InZnAsSe (#160) by r2SCAN+rVV10 -> volume 25.5 Å³ per atom
hexagonal tungsten bronze-type AlF3 by r2SCAN meta-GGA -> volume 12.2 Å³ per atom; vs experiment: volume = 12.36 Å³/atom (diffraction)
Zn2Ge3O8 (P4332) by r2SCANh -> volume 10.6 Å³ per atom; vs experiment: volume = 10.65 Å³/atom (diffraction)
CaIn7 (Fm-3m) by r2SCAN meta-GGA -> volume 26.2 Å³ per atom
Cu2NdLa3Ba2O10 (#38) by r2SCAN+rVV10 -> volume 14.9 Å³ per atom
Bi2OS2 (#129) by rev-vdW-DF2 -> volume 22.0 Å³ per atom
KNb4O4F2 (P4/mmm) by r2SCAN meta-GGA -> volume 13.5 Å³ per atom
Al2MgSiN4 (#121) by r2SCAN meta-GGA -> volume 10.5 Å³ per atom